Simulation summary

Compound & Symmetry & System & Method & Remark & Result & lab value \\
\hline
InScN$_2$ (indium scandium nitride) & P3m1 & - & HSE06 & - & energy of formation -0.88 eV per atom & - \\
Fe3Ir5CoNi & Pm & - & PET-OMat-S (machine-learned potential) & - & shear modulus (Hill average) 124.5 GPa; Young's modulus (Hill average) 306.2 GPa; Poisson's ratio (Hill average) 0.230; longitudinal speed of sound in a polycrystal 4.709 km/s; transverse speed of sound in a polycrystal 2.789 km/s; elastic Debye temperature 391.9 K & - \\
Y$_2$Co$_2$O$_5$ (yttrium cobalt oxide) & P4$_2$/m & - & PET-OMat-S (machine-learned potential) & - & bulk modulus 109 GPa & - \\
Cr1 I1 S1 & Pmmn & - & rev-vdW-DF2+SOC & - & net moment 1.00 μB per atom & - \\
GeSn2Zn3O6 & P4mm & - & LDA & - & mean electron mass 0.61 electron masses & - \\
Mo4CuGeC2 & P-6m2 & - & MACE-MPA-0 (machine-learned potential) & - & volume 12.9 Å³ per atom & - \\
γ-Fe & - & -1.5% uniaxial strain along [110], other dimensions held & r2SCAN+SOC & - & net moment 2.80 μB per atom & Fe (fcc, Fm-3m): saturation moment per atom 2.5 μB (film, metastable fcc, epitaxial, high-spin, lattice constant 3.65 A) \\
Se1 Sn1 Te1 Zn1 & Cc & - & PET-OMAD-S (machine-learned potential) & - & energy of formation -0.35 eV per atom & - \\
intermetallic TaNi$_6$Cd & P4/mmm & -3% biaxial strain in the (001) plane & SevenNet-l3i5 (machine-learned potential) & - & volume 12.2 Å³ per atom & - \\
Na$_2$O (sodium oxide) & P6$_3$mc & - & r²SCAN & - & volume 14.0 Å³ per atom & Na2O (Fm-3m): volume 14.25 Å³/atom (diffraction) \\
Cd2 S3 Te1 Zn2 & Cm & - & MACE-MPA-0 (machine-learned potential) & - & bulk modulus 51 GPa & - \\
perovskite KZnF$_3$ & Pm$\bar{3}$m & +2.4% biaxial strain in the (110) plane, other dimensions held & WC & - & energy relative to the unstrained cell 6.770 meV/atom; mean in-plane stress, positive in tension 3.881 GPa & - \\
HfW$_2$VO$_8$ (hafnium tungsten vanadium oxide) & C222 & - & SCAN & doubtful: a missing or small moment may come from starting with too little spin, or none & calculated band gap 0.00 eV & - \\
C29H23OP & Cc & at 2 GPa & rVV10 & - & lattice constant a 15.28 Å; lattice constant b 9.145 Å; lattice constant c 14.64 Å; density 1.427 g/cm³; mean distance to the nearest neighbour 1.148 Å; shortest distance from O to its first shell of neighbours 1.513 Å & C29H23OP (Cc): a = 15.88, b = 9.954, c = 15.133 Å (single crystal, 273 K, single-crystal X-ray diffraction, on the paper's own axes) \\
C7 Si1 Sn2 & Cm & - & GGA-PBEsol & - & volume 10.1 Å³ per atom & - \\
Ag1 Hg1 I1 S1 & Pmma & - & DSH & - & calculated band gap 2.69 eV & - \\